Q: What does r2SCAN meta-GGA give for a substitutional W impurity at the Ru site (W_Ru) in marcasite-type RuN2 (1/8 substitution)?
A: The mean density of states in a window of roughly ±0.4 eV centred on EF is 0.349 states/eV per atom.

Task: estimate the r2SCAN-L result for a substitutional S impurity at the Sb site (S_Sb) in monoclinic In7As5Sb2 in C2/m (1/4 substitution).
Answer: mean density of states in a window of roughly ±0.4 eV centred on EF 0.446 states/eV per atom

Q: What does HSE06 hybrid DFT give for the (001) surface of Tl2HgSiTe4 in I-42m (7.0 Å film) (remark: doubtful)?
A: The electron work function is 5.25 eV.

Q: What does DFT (PBEsol) give for the (100) face of orthorhombic Rb2PtTe2 in Immm (t_film = 10.0 Å) (remark: doubtful)?
A: The electron work function is 3.38 eV.

Task: estimate the DFT (PBEsol) result for a substitutional Fe impurity at the Rh site (Fe_Rh) in tetragonal Mg3TiRh4 in P4/mmm (1/16 substitution).
Answer: substitution energy E_sub 1.85 eV

Task: estimate the DFT (PBEsol) result for the (11-20) surface of Au2AgZn in R-3m (8.6 Å film) (remark: doubtful).
Answer: mean density of states in a window of roughly ±0.2 eV centred on EF 0.245 states/eV per atom

Task: estimate the r2SCAN+SOC result for As substituting for Se (next to 1 Bi and 3 In) in In2BiSe4 in Imma (1 in 16).
Answer: mean density of states in a window of roughly ±0.4 eV centred on EF 0.255 states/eV per atom

Q: What does HSE06 hybrid DFT give for orthorhombic V5FeC2 in Pmn21?
A: The mean density of states in a window of roughly ±0.4 eV centred on EF is 0.569 states/eV per atom and the energy of mixing ΔE_mix (reference states: V3C and Fe3C, both in space group Pnma) is 155.7 meV per atom.

Task: estimate the rVV10 result for MoNbSe4 in Pmma.
Answer: bulk modulus B 47 GPa

In the lab, YMn2Si2 (I4/mmm) shows an ordered moment of 2.4 μB (for Mn, 80 K, neutron powder diffraction).
Q: What does AM05 give for tetragonal YMn2Si2 in I4/mmm?
A: The mean density of states in a window of roughly ±0.4 eV centred on EF is 0.638 states/eV per atom, the spin polarisation in the vicinity of the Fermi level is -8.34 % and the max. atomic spin moment ms is 1.775 μ_B.

Task: estimate the DFT-LDA result for monoclinic ordered ZrS1.5Se0.5 in C2/m.
Answer: calculated bandgap energy 0.55 eV

Task: estimate the HSE06 hybrid DFT result for a neutral vacant Nb site (Va_Nb) (10-fold site) in a sheet of Nb3Se2 (simulation box of 45 atoms).
Answer: electron work function 4.10 eV

Q: What does r2SCAN+D3(BJ) give for Ag substituting for Sr (4-fold site) in SrHfO3 in Cmcm (1 in 8)?
A: The substitution energy E_sub is 7.75 eV.

Task: estimate the PET-OMat-S (machine-learned potential) result for orthorhombic Cs2YbBr3Cl in Immm.
Answer: polycrystalline shear wave velocity 1.286 km/s and Debye temperature from elastic constants 125.9 K

Q: What does HSE06 hybrid DFT give for CsIBr2 in R-3m?
A: The calculated bandgap energy is 3.07 eV.

Task: estimate the DFT-LDA result for tetragonal RbMnCl3 in P4/mbm (remark: not the ground state).
Answer: calculated bandgap energy 0.56 eV